Calculated properties

With GGA-PBEsol, we obtain for Hf3TiRh4Sb4 in P-43m a me* of 0.63 mₑ.
Calculations on La2PdZnAs2O2 in P-4m2, #115 (uniaxial strain ∥ [100]: +0.8%) with HSE yield a calculated band gap of 0.00 eV.
With MS2, we obtain for ordered KNaS0.5Se0.5 in P4mm, #99 an onset energy of strong light absorption (abs. coeff. 10/μm) of 3.965 eV, a reflectivity at 589 nm of 11.32 %, a n at 589 nm of 2.014, an extinction coefficient κ (λ = 589 nm) of 0.000, a n at 193 nm of 1.641 and an extinction coefficient κ (λ = 193 nm) of 1.354.
With HSE06+BSE, we obtain for theta-Al2O3 (uniaxially strained by -1.5% along [010], zero transverse strain) a lowest direct exciton binding energy of 0.559 eV, an optical gap (lowest bright exciton) of 6.467 eV and a refractive index at 589 nm including excitonic effects of 1.771. In experiments on unstrained Al2O3 (R-3c), the exciton binding is 0.13 eV (from a model of the critical points, by vacuum ultraviolet spectroscopy). In experiments on unstrained Al2O3 (phase not stated), the refractive index is 1.76 (mean index).